{"compound": "InSbF6", "space_group": "C2/m", "system": "under uniaxial strain of -3% in the [100] direction", "method": "HSE06 hybrid DFT", "average volume per atom [Å^3/atom]": 18.5}
{"compound": "Fe3Co3Cu4", "space_group": "P3m1", "method": "r2SCAN meta-GGA", "average volume per atom [Å^3/atom]": 11.4}
{"compound": "LiCrO2", "space_group": "C2/m", "method": "DFT (PBEsol)", "average volume per atom [Å^3/atom]": 8.5, "expt.": "LiCrO2 (R-3m): volume 8.76 Å³/atom (diffraction)"}
{"compound": "pyrite-type PbO2", "space_group": "Pa-3", "method": "DFT-LDA", "average volume per atom [Å^3/atom]": 13.0, "expt.": "PbO2 (P42/mnm): volume 13.88 Å³/atom (diffraction)"}
{"compound": "Zr3Ni4Ge2Si2", "space_group": "Immm", "system": "under biaxial strain of +2% in the (010) plane", "method": "HSE06 hybrid DFT", "average volume per atom [Å^3/atom]": 14.8}
{"compound": "ordered In0.2Ga0.8P0.4As0.6", "space_group": "Imm2", "method": "DFT (PBEsol)", "average volume per atom [Å^3/atom]": 22.6}
{"compound": "KCd2Hg2P3", "space_group": "R-3m", "method": "DFT (PBEsol)", "average volume per atom [Å^3/atom]": 24.2}
{"compound": "La4CuO7", "space_group": "C2/m", "system": "P = 10 GPa", "method": "PET-OMat-S (machine-learned potential)", "average volume per atom [Å^3/atom]": 14.2}
{"compound": "Co6CuNi5", "space_group": "Immm", "method": "EAM (force field)", "average volume per atom [Å^3/atom]": 11.1}
{"compound": "C13H9NSe", "space_group": "P2_12_12_1", "system": "P = 4 GPa", "method": "r2SCAN+D3(BJ)", "average volume per atom [Å^3/atom]": 8.7, "expt.": "C13H9NSe (P212121) at ambient pressure: volume 10.91 Å³/atom (163 K, diffraction)"}
{"compound": "PbMg2S3", "space_group": "P3m1", "method": "HSE06 hybrid DFT", "average volume per atom [Å^3/atom]": 26.3}
{"compound": "La2Pt8NiPd", "space_group": "P6_3/mmc", "method": "r2SCAN meta-GGA", "average volume per atom [Å^3/atom]": 18.2}
{"compound": "Hf2VS4Te2", "space_group": "Cm", "method": "rev-vdW-DF2", "average volume per atom [Å^3/atom]": 24.2}
{"compound": "Ba3Mg2Cu2As4", "space_group": "P-3m1", "method": "SevenNet-l3i5 (machine-learned potential)", "average volume per atom [Å^3/atom]": 26.5}
{"compound": "scheelite LuNbO4", "space_group": "I41/a", "system": "+1.6% biaxial strain in the (001) plane", "method": "SevenNet-l3i5 (machine-learned potential)", "average volume per atom [Å^3/atom]": 12.4}
{"compound": "WSn2S6", "space_group": "C2/m", "method": "r2SCAN+rVV10", "average volume per atom [Å^3/atom]": 22.3}
{"compound": "TlFeCl6", "space_group": "R-3", "system": "parallel spins", "method": "BLYP", "average volume per atom [Å^3/atom]": 27.7}
{"compound": "Cu2HgSnSSe3", "space_group": "Amm2", "method": "vdW-DF2", "average volume per atom [Å^3/atom]": 27.5}
{"compound": "ReFeRhGe", "space_group": "F-43m", "method": "DFT (PBEsol)", "average volume per atom [Å^3/atom]": 13.4}
{"compound": "Nb3MoRu2", "space_group": "P4/mmm", "method": "DFT (PBEsol)", "average volume per atom [Å^3/atom]": 15.7}
{"compound": "NbPtCu4", "space_group": "F-43m", "method": "PET-MAD-S 1.6 (machine-learned potential)", "average volume per atom [Å^3/atom]": 12.8}
{"compound": "BaZrO3", "space_group": "P2_1/m", "method": "DFT (PBEsol)", "average volume per atom [Å^3/atom]": 21.5, "expt.": "BaZrO3 (Pm-3m): volume 14.73 Å³/atom (diffraction)"}
{"compound": "Nb2Ru3Mo4", "space_group": "P-3m1", "method": "MACE-MPA-0 (machine-learned potential)", "average volume per atom [Å^3/atom]": 15.8}
{"compound": "NbW5Mo", "space_group": "Fmm2", "method": "PET-MAD-S 1.6 (machine-learned potential)", "average volume per atom [Å^3/atom]": 16.2}